DFT (LDA) run on Ni3CuAl6 [P3m1] finished: electronic DOS in a window of about ±0.4 eV centered on the Fermi energy = 0.224 states/eV per atom
hybrid DFT (HSE06) run on CuGa4 [P3121] finished: electronic DOS in a window of about ±0.4 eV centered on the Fermi energy = 0.292 states/eV per atom
DFT (PBEsol) run on Rh4CuAl3 [Pmmm], copper-site nickel, 1 in 4 finished: electronic DOS in a window of about ±0.4 eV centered on the Fermi energy = 0.469 states/eV per atom
r2SCAN-L run on ZrNb4VN6 [R3], neutral niobium on the zirconium site, 48-atom cell finished: electronic DOS in a window of about ±0.4 eV centered on the Fermi energy = 0.320 states/eV per atom
TM run on Ti3In [Pm-3m], indium-site germanium, 1 in 8 finished: electronic DOS in a window of about ±0.4 eV centered on the Fermi energy = 1.303 states/eV per atom
r2SCAN+rVV10 run on TiSn2PtSe8 [P1], neutral titanium on the tin site (site 1 of 2), 24-atom cell finished: electronic DOS in a window of about ±0.4 eV centered on the Fermi energy = 0.226 states/eV per atom
DFT (r2SCAN) run on TaRuCoAl [F-43m], aluminum-site silicon, 1 in 8 finished: electronic DOS in a window of about ±0.4 eV centered on the Fermi energy = 0.349 states/eV per atom, spin polarization ratio near the Fermi energy = 97.26 %, total spin magnetic moment of the cell = 9 μ_B, maximum spin magnetic moment on a single atom = 1.233 μ_B
MS-B86bl run on D03 Fe3Ga [Fm-3m] finished: electronic DOS in a window of about ±0.4 eV centered on the Fermi energy = 0.883 states/eV per atom, spin polarization ratio near the Fermi energy = -43.69 %, maximum spin magnetic moment on a single atom = 2.346 μ_B [experiment: ordered moment = 2.5 μB (for Fe)]
DFT (PBEsol) run on YRu4P2 [P42/mnm], ruthenium-site iron, 1 in 16 finished: electronic DOS in a window of about ±0.4 eV centered on the Fermi energy = 0.772 states/eV per atom, spin polarization ratio near the Fermi energy = -1.25 %, total spin magnetic moment of the cell = 1.508 μ_B, maximum spin magnetic moment on a single atom = 1.270 μ_B
TM run on Y8O3N3 [C222] finished: electronic DOS in a window of about ±0.4 eV centered on the Fermi energy = 0.519 states/eV per atom
hybrid DFT (HSE06) run on Ti2GaN [P63/mmc], gallium-site indium, 1 in 8 finished: electronic DOS in a window of about ±0.4 eV centered on the Fermi energy = 0.313 states/eV per atom
DFT (r2SCAN) run on ordered Ba0.75Sr0.25Mg2 [P3m1], neutral vacant magnesium site (site 1 of 4), 36-atom cell finished: electronic DOS in a window of about ±0.4 eV centered on the Fermi energy = 0.776 states/eV per atom
DFT (PBEsol) run on TaNiRh [C2] finished: electronic DOS in a window of about ±0.4 eV centered on the Fermi energy = 0.649 states/eV per atom
DFT (PBEsol) run on SnSb3 [Pmm2], antimony-site silicon (next to 2 Sb and 4 Sn), 1 in 24 (remark: doubtful: it relaxed to a cell whose proportions differ from the given one's by over 8%) finished: electronic DOS in a window of about ±0.4 eV centered on the Fermi energy = 0.479 states/eV per atom
SOGGA11 run on Mn4Fe2GeSi [P-4m2] finished: electronic DOS in a window of about ±0.4 eV centered on the Fermi energy = 0.729 states/eV per atom, spin polarization ratio near the Fermi energy = 56.09 %, maximum spin magnetic moment on a single atom = 2.212 μ_B
r2SCAN+SOC run on AlNbCN [P3m1] finished: electronic DOS in a window of about ±0.4 eV centered on the Fermi energy = 0.458 states/eV per atom
DFT (r2SCAN) run on MgCuSb [Pnma], copper-site manganese, 1 in 8 finished: electronic DOS in a window of about ±0.4 eV centered on the Fermi energy = 0.185 states/eV per atom, spin polarization ratio near the Fermi energy = -42.74 %, total spin magnetic moment of the cell = 4.17 μ_B, maximum spin magnetic moment on a single atom = 3.941 μ_B
DFT (PBEsol) run on Ti2Ru4PtAl3 [Cm] (remark: doubtful: it relaxed to a cell whose proportions differ from the given one's by over 8%) finished: electronic DOS in a window of about ±0.4 eV centered on the Fermi energy = 0.366 states/eV per atom
PBEsol+U run on TiTa5W6 [C2/m] finished: electronic DOS in a window of about ±0.4 eV centered on the Fermi energy = 0.900 states/eV per atom
hybrid DFT (HSE06) run on Sc2CoRuC4 [P-4m2] finished: electronic DOS in a window of about ±0.4 eV centered on the Fermi energy = 0.372 states/eV per atom, energy relative to the composition-weighted average of ScRuC2 and ScCoC2 in their P4/nmm forms = -12.25 meV atom⁻¹
hybrid DFT (HSE06) run on θ-MnN [I4/mmm], manganese-site nickel, 1 in 16 finished: electronic DOS in a window of about ±0.4 eV centered on the Fermi energy = 0.194 states/eV per atom, spin polarization ratio near the Fermi energy = 7.85 %, maximum spin magnetic moment on a single atom = 3.730 μ_B
DFT (PBEsol) run on Zr5Sn3S [P63/mcm], neutral vacant tin site, 36-atom cell finished: electronic DOS in a window of about ±0.4 eV centered on the Fermi energy = 0.589 states/eV per atom
hybrid DFT (HSE06) run on Heusler TiCu2Al, aluminum-site mercury, 1 in 8 finished: electronic DOS in a window of about ±0.4 eV centered on the Fermi energy = 0.285 states/eV per atom
DFT (r2SCAN) run on Cu2Sb2Se5, sheet finished: electronic DOS in a window of about ±0.4 eV centered on the Fermi energy = 0.537 states/eV per atom